DFT results

## TaAsCl, free-standing 2D crystal, uniaxial Δa/a0 = +3.2%, with a the shortest lattice vector
PET-MAD-S 1.6 (machine-learned potential) results
remark: without LO-TO splitting
highest-frequency Γ mode without LO–TO splitting: 296 cm^-1

## MgSiN2 (P3m1, #156)
PBE results
remark: without LO-TO splitting
highest-frequency Γ mode without LO–TO splitting: 1024 cm^-1
measured: MgSiN2 (wurtzite-derived orthorhombic, Pna21): highest zone-centre phonon 1026 cm⁻¹ (powder, Raman)

## intermetallic NiAl (P4/mmm, #123), fixed TiAl cell
PBE results
remark: without LO-TO splitting
highest-frequency Γ mode without LO–TO splitting: 101 cm^-1

## ThC (thorium carbide) (Fm-3m, #225), fixed ThN cell
r2SCAN results
remark: without LO-TO splitting
highest-frequency Γ mode without LO–TO splitting: 267 cm^-1

## rocksalt NbC, fixed NbN cell
PET-MAD-S 1.6 (machine-learned potential) results
remark: without LO-TO splitting
highest-frequency Γ mode without LO–TO splitting: 474 cm^-1
measured: unstrained NbC (Fm-3m): zone-centre TO phonon 17 THz (zone-centre optical mode, TO and LO not distinguished)

## In2AsAlN4 (I-4)
MACE-MPA-0 (machine-learned potential) results
remark: without LO-TO splitting
highest-frequency Γ mode without LO–TO splitting: 568 cm^-1

## TiSiO4 (P-6m2, #187)
MACE-MPA-0 (machine-learned potential) results
remark: without LO-TO splitting
highest-frequency Γ mode without LO–TO splitting: 1155 cm^-1

## orthorhombic TiBaO3
PBE results
remark: without LO-TO splitting
highest-frequency Γ mode without LO–TO splitting: 551 cm^-1
measured: highest zone-centre phonon 532 cm⁻¹ (Raman scattering)